According to LDA, MoAsI (P-6m2) (under an applied pressure of 1.5 GPa) has a density of states within about 0.2 eV of the Fermi energy of 0.753 states/eV per atom.
At the PBE level, GeSiO4 (C2/m) (at 3 GPa) shows a m_h* (harmonic average over directions) of 1.264 m0.
At the vdW-DF-cx level, Cs2FI (R-3m) shows a K_0 of 16 GPa.
According to r2SCAN+D3(BJ), HgMg3S2Se2 (P3m1) (remark: without LO-TO splitting) has a highest Γ-point phonon frequency of 375 1/cm.
At the PET-MAD-S 1.6 (machine-learned potential) level, Cd3ZnSe4 (Cm) shows a volume of 27 Å^3/atom.
At the MACE-MPA-0 (machine-learned potential) level, rhombohedral Al4C3 (R-3m) (uniaxial [0001] strain of +3%, laterally clamped) shows a total energy per atom referenced to zero strain of 9.264 meV/atom and a uniaxial tensile stress (negative in compression) of 8.038 GPa.
According to r2SCAN, TaSiC2 (R3m) (same cell size and shape as TiSiC2) has a θ_D from elastic constants of 525.9 K.
At the PBEsol level, wakefieldite (YVO4) shows a ρ_calc of 4.290 g/cc, a ⟨d_NN⟩ of 1.806 Å, a lattice parameter a of 7.108 Å, a c of 6.246 Å and a ⟨d_NN⟩ (Y site, 8-fold coordination) of 2.353 Å. When YVO4 (I41/amd) is measured, the density is 4.22 g/cm³ (298 K) and a = 7.12, c = 6.29 Å (zircon).
According to PBE, Ba2ZrTiO6 (Fm-3m) has a calculated direct gap E_g,dir of 2.244 eV.
At the PET-OMAD-S (machine-learned potential) level, Sn2Ge3Se5 (C2/m) (-2% (001) biaxial strain) shows a total energy per atom referenced to zero strain of 5.529 meV/atom and an average in-plane stress (tensile positive) of -1.861 GPa.
At the LDA level, Ag5InAsO6 (P312) (remark: doubtful: it includes the strain energy of another functional's geometry) shows a ΔH_f of -0.8 eV atom⁻¹.
According to AM05, RuCoPdSi6 (I4mm) (remark: doubtful: it includes the strain energy of another functional's geometry) has a ΔH_f of -0.4 eV atom⁻¹.
According to PET-OMat-S (machine-learned potential), Nb3AsP2 (Cc) has a lowest Γ-point phonon frequency excluding acoustic modes (imaginary reported as negative) of 129.7 1/cm.
According to PBE+D3(BJ), WReSTe3 (P3m1) has a calculated bandgap energy of 0.0 eV.
According to LDA, CdCl2-type NiCl2 (R-3m) (under an applied pressure of 4.5 GPa) has a volume of 16 Å^3/atom. When NiCl2 (R-3m) at ambient pressure is measured, the volume is 20.31 Å³/atom (diffraction).
At the SevenNet-l3i5 (machine-learned potential) level, Mg4Cd3O7 (R-3m) shows a volume of 11 Å^3/atom.
At the PBE level, cubic ZnSe (+2% (111) biaxial strain) shows a total energy per atom referenced to zero strain of 6.339 meV/atom and an average in-plane stress (tensile positive) of 2.205 GPa.
At the PBEsol level, PtNiTe2 (R3m) (+1.6% (0001) biaxial strain) shows an out-of-plane strain normal to (0001) of -1.992 %.
According to PBEsol, Ge3Si5 (Cm) (uniaxial strain ∥ [100]: +0.75%) (remark: without LO-TO splitting) has a highest Γ-point phonon frequency of 486 1/cm.
At the PBE level, HfPdSi (Pnma) (shear strain of +1.5% between the [001] and [010] directions) shows a total energy per atom referenced to zero strain of 1.132 meV/atom and a shear stress σ_s of 1.489 GPa.
According to MACE-MPA-0 (machine-learned potential), CsPbClI2 (P4/mmm) has an elastic stiffness coefficient c44 of 3.82 GPa.
According to PET-MAD-S 1.6 (machine-learned potential), Sr4HgCdGe2 (R-3m) (at 1 GPa) has a volume of 29 Å^3/atom.
According to PBEsol, NiIn2SnO6 (P-6m2) (+3.6% (0001) biaxial strain, out-of-plane dimension fixed) (remark: doubtful) has a total energy per atom referenced to zero strain of 32.87 meV/atom.
According to PBEsol, ZrHfC2 (Pmmn) (same cell size and shape as ZrTiC2) has a density of states within about 0.2 eV of the Fermi energy of 0.137 states/eV per atom.